Relaxed structures from a DFT study of interstitial F in In2O3 (Ia-3)

They can include metastable forms and reference structures, such as a clean host or a free molecule. Learned potentials proposed many of the starting structures, and made any amorphous part.

A periodic cell (FIn32O48, charge +1), relaxed in r2SCAN with forces of up to 0.23 eV/Å left:
81
Lattice="0 0 -10.1568 0 10.1568 0 10.1568 0 0" pbc="T T T"
In 10.105 5.122 -10.143
In 7.592 7.261 -10.134
In 2.502 7.967 -10.13
In 10.074 10.111 -10.137
In 2.251 2.871 -10.022
In 5.049 5.148 -10.028
F 3.485 1.243 -9.117
O 6.464 3.748 -9.132
O 1.406 6.41 -9.149
O 8.675 8.806 -9.149
O 9.113 1.417 -8.787
O 6.029 6.525 -8.757
O 4.079 8.785 -8.783
O 6.307 0.982 -8.733
O 0.827 3.696 -8.733
O 3.651 3.981 -8.747
O 8.779 6.052 -8.7
O 1.292 9.169 -8.697
In 5.092 2.562 -7.884
In 10.113 7.601 -7.918
In 2.144 5.066 -7.57
In 7.267 5.084 -7.562
In 7.91 10.154 -7.596
In 2.79 10.018 -7.481
In 10.085 2.514 -7.218
In 5.049 7.604 -7.239
O 1.296 0.95 -6.471
O 4.057 1.373 -6.481
O 8.786 4.102 -6.459
O 3.713 6.003 -6.497
O 6.393 9.165 -6.503
O 6.027 3.65 -6.368
O 0.936 6.49 -6.379
O 9.156 8.729 -6.394
O 8.698 1.32 -6.018
O 1.391 3.71 -6.018
O 6.466 6.405 -6.008
O 3.638 8.743 -5.998
In 2.509 2.173 -5.06
In 7.602 7.936 -5.058
In 5.068 10.105 -5.088
In 7.617 2.874 -5.043
In 5.055 5.064 -5.032
In 10.125 5.06 -5.039
In 2.5 7.237 -5.035
In 10.123 10.138 -5.035
O 6.515 1.276 -4.154
O 3.632 3.696 -4.079
O 8.704 6.398 -4.08
O 1.407 8.803 -4.082
O 3.712 0.887 -3.729
O 0.951 1.412 -3.693
O 9.172 3.641 -3.699
O 4.077 6.483 -3.709
O 6.03 8.698 -3.723
O 6.413 4.071 -3.65
O 1.305 6.028 -3.623
O 8.801 9.16 -3.633
In 5.104 2.424 -2.985
In 10.134 7.607 -2.86
In 2.178 0.012 -2.507
In 2.845 5.084 -2.531
In 7.916 5.065 -2.51
In 7.278 10.12 -2.536
In 10.12 2.525 -2.168
In 5.059 7.596 -2.179
O 4.41 3.894 -1.473
O 8.789 0.958 -1.408
O 6.087 1.381 -1.365
O 1.324 4.13 -1.38
O 6.385 6.034 -1.376
O 3.72 9.201 -1.388
O 3.748 2.579 -1.262
O 9.148 6.511 -1.322
O 0.948 8.718 -1.318
O 6.497 8.78 -0.967
O 1.327 1.292 -0.881
O 8.714 3.741 -0.937
O 3.623 6.42 -0.92
In 7.577 2.21 0.001
In 5.109 10.116 -0.036

A periodic cell (FIn32O48, charge +1), relaxed in r2SCAN with forces of up to 0.26 eV/Å left:
81
Lattice="0 0 -10.1568 0 10.1568 0 10.1568 0 0" pbc="T T T"
In 7.604 7.254 -10.151
In 7.66 2.237 -10.051
In 10.125 5.067 -10.149
In 2.457 7.933 -10.144
In 10.12 10.148 -10.134
In 5.091 9.882 -9.98
O 6.477 3.742 -9.156
O 1.384 6.387 -9.169
O 8.681 8.805 -9.165
F 3.276 1.264 -8.992
O 9.166 1.395 -8.771
O 0.947 3.621 -8.833
O 3.713 3.985 -8.77
O 5.998 6.518 -8.815
O 6.38 0.923 -8.691
O 8.772 6.028 -8.724
O 3.986 8.697 -8.698
O 1.274 9.153 -8.696
In 5.078 2.511 -7.95
In 10.097 7.582 -7.936
In 2.165 5.03 -7.63
In 7.236 5.075 -7.601
In 7.946 10.13 -7.567
In 2.736 10.001 -7.427
In 10.124 2.536 -7.258
In 5.051 7.58 -7.218
O 4.059 1.366 -6.459
O 8.773 4.097 -6.498
O 3.691 6.016 -6.528
O 6.381 9.172 -6.477
O 1.271 0.952 -6.444
O 6.003 3.63 -6.405
O 0.934 6.474 -6.419
O 9.16 8.716 -6.382
O 1.374 3.72 -6.053
O 8.687 1.334 -6.015
O 6.474 6.403 -6.034
O 3.651 8.764 -5.949
In 5.061 0.004 -5.053
In 2.485 2.188 -5.076
In 7.581 2.883 -5.062
In 5.029 5.079 -5.093
In 10.107 5.068 -5.075
In 2.475 7.242 -5.066
In 7.584 7.944 -5.053
In 10.104 0.001 -5.02
O 3.57 3.766 -4.171
O 8.696 6.415 -4.094
O 1.399 8.817 -4.084
O 6.462 1.351 -4.045
O 3.712 0.987 -3.652
O 0.943 1.416 -3.697
O 9.142 3.648 -3.726
O 6.379 4.144 -3.678
O 1.278 6.053 -3.656
O 4.067 6.508 -3.748
O 6.019 8.737 -3.709
O 8.782 9.176 -3.627
In 4.982 2.632 -2.963
In 10.122 7.617 -2.865
In 2.816 5.132 -2.557
In 2.195 -0.001 -2.505
In 7.925 5.076 -2.53
In 7.26 10.144 -2.541
In 10.111 2.536 -2.188
In 5.03 7.602 -2.202
O 1.281 4.123 -1.455
O 8.741 0.977 -1.385
O 6.094 1.716 -1.352
O 4.05 3.8 -1.441
O 6.392 6.067 -1.416
O 3.707 9.142 -1.365
O 9.161 6.5 -1.33
O 0.922 8.748 -1.323
O 8.705 3.742 -0.952
O 6.499 8.84 -0.971
O 1.404 1.346 -0.937
O 3.615 6.434 -0.94
O 4.846 1.629 -0.548
In 2.522 2.931 -0.103
In 5.05 5.074 -0.007

A periodic cell (FIn64O96, charge +1), relaxed in r2SCAN with forces of up to 0.13 eV/Å left:
161
Lattice="-10.1568 -10.1568 0 -10.1568 0 -10.1568 0 -10.1568 -10.1568" pbc="T T T"
In -15.231 -15.148 -20.211
O -11.589 -11.51 -19.341
O -16.635 -16.313 -18.927
O -14.237 -13.78 -18.943
In -13.012 -15.22 -17.751
In -12.357 -10.157 -17.783
In -15.248 -12.69 -17.432
In -10.198 -7.625 -17.403
O -16.231 -18.916 -16.651
O -16.574 -14.288 -16.684
O -13.889 -11.146 -16.683
O -8.824 -9.188 -16.659
O -11.121 -11.584 -16.585
O -14.257 -16.647 -16.55
O -18.9 -16.581 -16.212
O -13.819 -13.897 -16.201
O -11.584 -8.825 -16.206
In -12.686 -17.433 -15.222
In -15.234 -15.225 -15.223
In -17.787 -13.035 -15.242
In -12.686 -12.366 -15.25
In -10.16 -10.164 -15.235
In -7.624 -7.952 -15.241
O -13.817 -18.968 -14.276
O -16.661 -16.574 -14.28
O -11.575 -13.904 -14.277
O -8.722 -11.504 -14.282
O -13.767 -8.869 -14.338
O -11.122 -16.66 -13.893
O -16.216 -13.806 -13.907
O -14.254 -11.598 -13.912
O -9.187 -8.734 -13.906
O -11.121 -6.503 -13.901
O -13.894 -16.205 -13.808
O -18.976 -14.262 -13.819
O -8.822 -14.273 -13.813
O -11.482 -11.144 -13.828
O -6.422 -9.184 -13.846
In -10.152 -12.696 -13.05
In -15.241 -17.771 -13.045
In -17.44 -15.23 -12.704
In -12.358 -15.23 -12.704
In -12.998 -10.177 -12.725
In -7.96 -10.156 -12.709
In -2.895 -10.157 -12.704
In -12.369 -5.081 -12.702
In -10.174 -17.777 -12.357
In -15.234 -12.701 -12.377
In -5.077 -12.697 -12.355
In -10.152 -7.613 -12.364
O -11.521 -19.342 -11.59
O -8.808 -16.168 -11.569
O -13.9 -14.269 -11.589
O -16.567 -11.094 -11.57
O -6.421 -11.127 -11.599
O -11.479 -9.183 -11.599
O -14.196 -8.765 -11.551
O -8.818 -6.045 -11.59
O -11.145 -13.787 -11.513
O -19.333 -11.582 -11.503
O -9.194 -11.578 -11.509
O -4.12 -8.727 -11.507
O -6.056 -6.494 -11.514
O -11.122 -3.654 -11.508
O -13.792 -11.517 -11.16
O -11.572 -16.566 -11.128
O -16.66 -13.873 -11.139
O -6.51 -13.896 -11.105
O -3.655 -11.496 -11.131
O -8.731 -8.816 -11.137
O -11.588 -6.41 -11.134
In -15.245 -15.234 -10.172
In -10.191 -15.176 -10.174
In -12.708 -13.037 -10.159
In -17.774 -12.346 -10.16
In -7.63 -12.34 -10.168
In -15.177 -10.187 -10.217
In -5.082 -10.156 -10.166
In -10.169 -10.146 -10.168
In -2.545 -7.955 -10.164
In -12.709 -7.938 -10.191
In -7.621 -7.275 -10.168
In -10.152 -5.077 -10.168
In -12.683 -2.879 -10.179
In -7.879 -17.426 -10.05
O -8.735 -13.889 -9.184
O -11.606 -11.479 -9.194
O -6.508 -8.817 -9.207
O -13.824 -6.402 -9.16
O -3.656 -6.411 -9.202
O -8.726 -3.737 -9.192
F -16.809 -8.9 -9.144
O -9.301 -16.594 -8.764
O -14.286 -13.802 -8.829
O -6.054 -11.586 -8.832
O -16.2 -11.515 -8.808
O -13.987 -9.161 -8.758
O -11.179 -8.723 -8.825
O -0.969 -8.735 -8.818
O -9.196 -6.51 -8.825
O -11.516 -14.24 -8.731
O -8.832 -11.117 -8.746
O -3.737 -9.187 -8.743
O -6.424 -6.047 -8.748
O -11.494 -4.114 -8.742
O -8.822 -0.981 -8.726
In -10.169 -12.677 -7.96
In -5.082 -7.618 -7.979
In -10.161 -2.556 -7.96
In -15.2 -7.578 -7.911
In -7.983 -15.221 -7.603
In -7.283 -10.153 -7.639
In -12.376 -10.144 -7.628
In -7.961 -5.089 -7.626
In -2.895 -5.076 -7.626
In -17.487 -10.281 -7.506
In -10.164 -7.625 -7.287
In -5.072 -2.546 -7.281
O -13.902 -11.115 -6.52
O -8.828 -9.194 -6.51
O -11.494 -6.054 -6.5
O -1.351 -6.035 -6.506
O -6.42 -4.115 -6.511
O -9.201 -13.801 -6.419
O -11.139 -11.571 -6.426
O -6.046 -8.743 -6.448
O -4.116 -6.506 -6.436
O -9.185 -3.663 -6.422
O -6.521 -11.517 -6.079
O -11.592 -8.816 -6.054
O -8.731 -6.429 -6.055
O -3.659 -3.736 -6.054
O -6.478 -1.377 -6.008
In -12.696 -12.352 -5.084
In -15.222 -10.151 -5.083
In -10.161 -10.156 -5.078
In -5.076 -10.197 -5.125
In -7.616 -7.977 -5.096
In -2.529 -7.267 -5.1
In -10.152 -5.09 -5.085
In -5.079 -5.091 -5.086
In -0.01 -5.071 -5.076
In -7.619 -2.91 -5.073
O -8.733 -11.49 -4.108
O -6.5 -6.45 -4.104
O -1.433 -3.735 -4.108
O -11.502 -11.121 -3.658
O -6.419 -9.261 -3.736
O -9.182 -8.727 -3.722
O -3.721 -6.071 -3.693
O -6.044 -3.668 -3.736
O -4.113 -1.427 -3.747
In -5.025 -7.721 -3.021
In -10.158 -12.691 -2.889
In -7.281 -5.063 -2.563
In -7.957 -10.133 -2.537
O -5.707 -6.247 -1.501
O -3.742 -4.103 -1.41
O -6.378 -7.56 -1.289
O -8.809 -8.845 -0.917
In -0.045 -0.035 -0.012

A periodic cell (FIn64O96, atomic moments summing to 0.9 μB), relaxed in r2SCAN with forces of up to 0.11 eV/Å left:
161
Lattice="-10.1568 -10.1568 0 -10.1568 0 -10.1568 0 -10.1568 -10.1568" pbc="T T T"
O -11.581 -11.5 -19.339
O -14.266 -13.817 -18.977
O -16.57 -16.202 -18.895
In -13.037 -15.237 -17.772
In -12.364 -10.162 -17.789
In -15.235 -12.702 -17.443
In -10.157 -7.615 -17.446
O -16.571 -14.262 -16.658
O -13.908 -11.142 -16.673
O -16.211 -18.887 -16.579
O -14.268 -16.661 -16.574
O -11.134 -11.559 -16.552
O -8.841 -9.182 -16.636
O -11.618 -8.795 -16.312
O -18.877 -16.563 -16.218
O -13.812 -13.901 -16.207
In -12.698 -17.426 -15.23
In -15.232 -15.232 -15.231
In -10.157 -15.233 -15.23
In -17.762 -13.03 -15.221
In -12.7 -12.367 -15.233
In -5.081 -10.151 -15.232
In -10.236 -10.081 -15.157
In -7.606 -7.949 -15.239
O -13.997 -8.792 -14.35
O -13.805 -18.969 -14.267
O -16.652 -16.566 -14.265
O -11.588 -13.928 -14.269
O -8.755 -11.474 -14.259
O -11.123 -16.666 -13.892
O -16.192 -13.805 -13.891
O -14.273 -11.564 -13.9
O -9.085 -8.699 -13.873
O -11.042 -6.318 -13.869
O -13.893 -16.204 -13.806
O -8.812 -14.26 -13.807
O -18.952 -14.231 -13.802
O -11.518 -11.234 -13.773
O -6.386 -9.19 -13.802
F -11.628 -8.696 -13.775
In -15.233 -17.77 -13.036
In -10.15 -12.71 -13.025
In -17.437 -15.235 -12.69
In -12.354 -15.238 -12.691
In -7.948 -10.156 -12.691
In -13.015 -10.114 -12.724
In -2.888 -10.15 -12.693
In -12.339 -5.052 -12.697
In -15.227 -12.686 -12.351
In -5.074 -12.695 -12.353
In -10.205 -7.651 -12.376
In -10.16 -17.772 -12.348
O -11.499 -19.345 -11.588
O -8.816 -16.201 -11.584
O -13.895 -14.266 -11.577
O -16.582 -11.123 -11.579
O -6.412 -11.129 -11.581
O -8.822 -6.054 -11.58
O -11.127 -13.819 -11.487
O -19.346 -11.577 -11.49
O -9.173 -11.595 -11.482
O -14.26 -8.726 -11.518
O -4.109 -8.727 -11.497
O -6.049 -6.5 -11.496
O -11.119 -3.645 -11.489
O -11.521 -9.27 -11.394
O -11.584 -16.577 -11.125
O -16.661 -13.889 -11.123
O -6.496 -13.899 -11.124
O -13.812 -11.494 -11.131
O -3.65 -11.496 -11.122
O -8.748 -8.824 -11.116
O -11.589 -6.44 -11.13
In -7.618 -17.431 -10.159
In -10.159 -15.238 -10.153
In -12.7 -13.035 -10.155
In -7.612 -12.363 -10.156
In -15.232 -10.155 -10.164
In -5.081 -10.153 -10.16
In -0.004 -10.154 -10.155
In -2.543 -7.958 -10.158
In -7.63 -7.274 -10.164
In -15.225 -5.086 -10.165
In -10.158 -5.086 -10.159
In -5.081 -5.076 -10.153
In -12.693 -2.882 -10.152
In -17.773 -12.352 -10.147
In -10.137 -10.179 -10.11
In -12.696 -7.972 -10.131
O -8.732 -13.899 -9.183
O -11.586 -11.519 -9.153
O -16.663 -8.816 -9.189
O -6.508 -8.812 -9.198
O -13.808 -6.424 -9.182
O -3.656 -6.417 -9.186
O -8.74 -3.73 -9.181
O -0.964 -8.725 -8.851
O -9.183 -16.659 -8.822
O -14.268 -13.809 -8.81
O -16.209 -11.573 -8.81
O -6.05 -11.58 -8.82
O -11.121 -8.738 -8.759
O -9.191 -6.498 -8.808
O -11.5 -14.278 -8.724
O -8.813 -11.146 -8.712
O -13.902 -9.192 -8.722
O -3.747 -9.186 -8.738
O -6.424 -6.045 -8.73
O -11.496 -4.11 -8.726
O -8.821 -0.966 -8.728
In -15.24 -7.618 -7.959
In -5.078 -7.612 -7.954
In -10.167 -12.708 -7.948
In -10.164 -2.527 -7.938
In -7.951 -15.234 -7.621
In -12.357 -10.16 -7.604
In -17.453 -10.148 -7.606
In -7.284 -10.144 -7.63
In -7.96 -5.067 -7.618
In -2.884 -5.084 -7.605
In -10.155 -7.607 -7.257
In -5.087 -2.539 -7.274
O -13.902 -11.122 -6.5
O -8.825 -9.185 -6.501
O -11.5 -6.046 -6.496
O -1.333 -6.04 -6.487
O -6.425 -4.103 -6.493
O -9.168 -13.791 -6.418
O -11.126 -11.579 -6.407
O -6.078 -8.729 -6.439
O -4.101 -6.501 -6.413
O -9.189 -3.649 -6.412
O -6.521 -11.501 -6.066
O -11.588 -8.814 -6.032
O -8.733 -6.41 -6.044
O -3.656 -3.729 -6.043
O -6.507 -1.335 -6.045
In -10.135 -15.189 -5.093
In -12.704 -12.336 -5.077
In -10.158 -10.153 -5.076
In -5.123 -10.178 -5.101
In -7.627 -7.954 -5.082
In -5.069 -5.08 -5.076
In -7.628 -2.86 -5.069
In -2.503 -7.295 -5.033
O -8.731 -11.486 -4.107
O -6.509 -6.41 -4.113
O -1.419 -3.681 -4.114
O -6.47 -9.192 -3.658
O -9.197 -8.723 -3.736
O -6.045 -3.65 -3.737
O -4.109 -1.417 -3.734
O -11.498 -11.107 -3.646
O -3.715 -6.054 -3.647
In -10.156 -12.682 -2.877
In -5.101 -7.614 -2.891
In -7.975 -10.156 -2.529
In -7.274 -5.073 -2.54
O -3.731 -4.104 -1.426
O -6.051 -6.504 -1.344
O -8.736 -8.812 -0.968

A periodic cell (FIn32O48, charge +1), relaxed in HSE06 with forces of up to 0.26 eV/Å left:
81
Lattice="0 0 -10.1568 0 10.1568 0 10.1568 0 0" pbc="T T T"
In 7.572 2.203 -10.154
In 10.103 5.116 -10.138
In 7.603 7.262 -10.138
In 2.504 7.963 -10.127
In 10.081 10.12 -10.132
In 2.257 2.881 -10.033
In 5.06 5.15 -10.031
F 3.461 1.234 -9.133
O 6.467 3.747 -9.127
O 1.399 6.404 -9.145
O 8.683 8.808 -9.149
O 9.096 1.411 -8.776
O 3.657 3.985 -8.751
O 6.031 6.522 -8.76
O 4.077 8.775 -8.78
O 6.295 0.982 -8.735
O 0.836 3.684 -8.733
O 8.777 6.057 -8.7
O 1.296 9.159 -8.692
In 5.087 2.566 -7.89
In 10.118 7.602 -7.917
In 2.149 5.064 -7.57
In 7.266 5.082 -7.561
In 7.91 10.149 -7.594
In 2.798 10.023 -7.486
In 10.083 2.511 -7.213
In 5.049 7.601 -7.238
O 1.297 0.944 -6.459
O 4.055 1.372 -6.488
O 8.782 4.1 -6.455
O 3.712 6.005 -6.492
O 6.392 9.164 -6.497
O 6.027 3.652 -6.374
O 0.94 6.481 -6.383
O 9.148 8.724 -6.393
O 8.702 1.32 -6.015
O 1.385 3.706 -6.022
O 6.466 6.406 -6.014
O 3.637 8.744 -6.004
In 2.506 2.171 -5.06
In 7.601 7.933 -5.054
In 5.067 10.107 -5.086
In 7.614 2.876 -5.045
In 5.052 5.059 -5.036
In 10.125 5.061 -5.039
In 2.497 7.238 -5.039
In 10.125 10.132 -5.035
O 6.501 1.287 -4.146
O 3.634 3.693 -4.079
O 8.709 6.4 -4.072
O 1.4 8.797 -4.077
O 3.708 0.89 -3.736
O 0.955 1.403 -3.684
O 9.172 3.642 -3.698
O 6.418 4.071 -3.658
O 4.073 6.48 -3.71
O 6.034 8.701 -3.721
O 1.309 6.035 -3.63
O 8.798 9.159 -3.634
In 5.101 2.425 -2.985
In 10.137 7.609 -2.856
In 2.177 0.008 -2.506
In 2.842 5.093 -2.535
In 7.919 5.064 -2.511
In 7.275 10.124 -2.534
In 10.115 2.521 -2.168
In 5.061 7.593 -2.178
O 4.41 3.918 -1.484
O 8.785 0.958 -1.403
O 6.086 1.37 -1.363
O 1.326 4.135 -1.378
O 6.399 6.045 -1.376
O 3.722 9.205 -1.385
O 3.758 2.625 -1.271
O 9.156 6.502 -1.321
O 0.956 8.723 -1.313
O 6.495 8.777 -0.968
O 1.313 1.306 -0.884
O 8.711 3.735 -0.94
O 3.634 6.431 -0.924
In 5.117 10.095 -0.026

A periodic cell (FIn32O48, charge +1), relaxed in DD-RSH-CAM with forces of up to 0.43 eV/Å left:
81
Lattice="0 0 -10.1568 0 10.1568 0 10.1568 0 0" pbc="T T T"
In 7.574 2.195 -10.152
In 10.103 5.109 -10.135
In 7.606 7.261 -10.138
In 2.503 7.96 -10.127
In 10.085 10.122 -10.13
In 2.266 2.88 -10.04
In 5.07 5.147 -10.039
F 3.471 1.243 -9.131
O 6.464 3.742 -9.127
O 1.39 6.405 -9.144
O 8.693 8.804 -9.148
O 9.094 1.402 -8.768
O 3.66 3.983 -8.759
O 6.031 6.514 -8.757
O 4.075 8.781 -8.777
O 6.295 0.983 -8.741
O 0.85 3.678 -8.734
O 8.773 6.056 -8.706
O 1.304 9.156 -8.696
In 5.091 2.569 -7.889
In 10.119 7.601 -7.92
In 2.149 5.062 -7.572
In 7.263 5.084 -7.561
In 7.912 10.146 -7.591
In 2.803 10.029 -7.49
In 10.083 2.512 -7.211
In 5.049 7.602 -7.238
O 1.303 0.942 -6.451
O 4.055 1.371 -6.495
O 3.706 6.008 -6.484
O 6.394 9.164 -6.488
O 6.029 3.661 -6.379
O 8.776 4.097 -6.448
O 0.941 6.472 -6.389
O 9.145 8.726 -6.397
O 8.708 1.325 -6.014
O 1.377 3.702 -6.024
O 6.459 6.412 -6.016
O 3.64 8.745 -6.009
In 2.503 2.169 -5.058
In 7.599 7.935 -5.052
In 5.063 10.11 -5.083
In 7.61 2.876 -5.043
In 5.051 5.058 -5.037
In 10.124 5.061 -5.04
In 2.497 7.239 -5.044
In 10.124 10.129 -5.036
O 6.487 1.296 -4.138
O 3.638 3.69 -4.078
O 8.715 6.406 -4.071
O 1.39 8.79 -4.077
O 3.702 0.895 -3.739
O 0.954 1.394 -3.679
O 9.169 3.647 -3.695
O 6.42 4.071 -3.662
O 4.071 6.475 -3.707
O 6.035 8.709 -3.716
O 1.312 6.038 -3.64
O 8.792 9.158 -3.639
In 5.094 2.429 -2.977
In 10.135 7.608 -2.855
In 2.173 0.004 -2.509
In 2.839 5.101 -2.539
In 7.924 5.064 -2.512
In 7.272 10.126 -2.533
In 10.112 2.518 -2.167
In 5.062 7.594 -2.177
O 4.397 3.931 -1.489
O 8.781 0.956 -1.395
O 6.085 1.361 -1.363
O 1.333 4.132 -1.372
O 6.409 6.05 -1.372
O 3.716 9.205 -1.378
O 3.764 2.644 -1.275
O 9.158 6.491 -1.322
O 0.957 8.729 -1.316
O 6.489 8.771 -0.967
O 1.306 1.314 -0.885
O 8.716 3.726 -0.942
O 3.644 6.437 -0.926
In 5.118 10.089 -0.026
